C₄H₁₂Br₆O₄Ta₂ (space group P1̄, triclinic), under 1.5 GPa pressure
functional: r²SCAN+D3(BJ)
volume: 13 A^3/atom
measured: C4H12Br6O4Ta2 (P-1) at ambient pressure: volume 14.38 Å³/atom (100 K, diffraction)